[B3LYP] ordered Mg0.5Hg0.5S [C2/m, #12], lattice parameters set to MgHgSe2 values: calculated VBM–CBM gap = 2.8 eV
[DFT (r2SCAN)] Nb6Al2InC3 [Cm, #8]: ρ = 7.048 g cm⁻³, nearest-neighbor distance averaged over all atoms = 2.363 Å, length of lattice vector a = 5.394 Å, length of lattice vector b = 9.343 Å, c lattice constant = 7.351 Å, cell angle beta (conventional cell) = 104.2 degrees
[MACE-MPA-0 (machine-learned potential)] Be2Zn3Se5 [R3m, #160]: cell volume per atom = 21 Å^3/atom
[hybrid DFT (HSE06)] IrGe [P2_13, #198], lattice parameters set to CoGe values: calculated VBM–CBM gap = 0.0 eV [experiment: unstrained IrGe (B13, MnP type, Pnma): band gap = 0 eV (a metal, no gap)]
[DFT (r2SCAN)] stannite Cu2ZnGeS4: ρ = 4.409 g cm⁻³, nearest-neighbor distance averaged over all atoms = 2.274 Å, length of lattice vector a = 5.281 Å, c lattice constant = 10.62 Å, mean Ge-site bond distance (CN = 4) = 2.256 Å [experiment: density = 4.354 g/cm³ (stannite, 300 K, X-ray), a = 5.34 Å]
[PET-OMat-S (machine-learned potential)] Co5IrNi3 [P31m, #157]: VRH shear modulus G = 98.77 GPa, isotropic Young's modulus in the Voigt–Reuss–Hill (VRH) scheme = 246.2 GPa, maximum phonon frequency at Γ (simulation cell) = 265.2 cm⁻¹, E_mix (ref. Ir2Ni and Co2Ni, both P-3m1) = 9.227 meV/atom, VRH Poisson's ratio = 0.246, longitudinal wave velocity of the polycrystalline aggregate = 5.208 km s⁻¹
[DFT (r2SCAN)] W2MoGeC4 [P3m1, #156], -0.5% (11-20) biaxial strain: electronic DOS in a window of about ±0.2 eV centered on the Fermi energy = 0.491 states/eV per atom, E(ε) − E(0) = 0.662 meV/atom, mean biaxial stress (tension positive) = -1.737 GPa
[hybrid DFT (HSE06)] MgMoRh2 [P4/mmm, #123]: electronic DOS in a window of about ±0.2 eV centered on the Fermi energy = 0.538 states/eV per atom
[DFT-PBEsol] Pb2CdSn2S5 [R-3m, #166]: VRH shear modulus G = 26.02 GPa, isotropic Young's modulus in the Voigt–Reuss–Hill (VRH) scheme = 68.79 GPa, elastic modulus C11 = 96.39 GPa, elastic modulus C12 = 47.81 GPa, elastic modulus C13 = 50.49 GPa, elastic modulus C33 = 88.71 GPa
[DFT-PBEsol] ordered CdS0.6Se0.4 [Immm, #71]: cell volume per atom = 21 Å^3/atom
[DFT-PBEsol] scheelite-type YAsO4 [I41/a]: Debye temperature from elastic constants = 538.6 K
[DFT (r2SCAN)] AuCoS2 [R-3m, #166]: ρ = 7.885 g cm⁻³, nearest-neighbor distance averaged over all atoms = 2.264 Å, length of lattice vector a = 3.358 Å, c lattice constant = 20.70 Å, mean Au-site bond distance (CN = 2) = 2.313 Å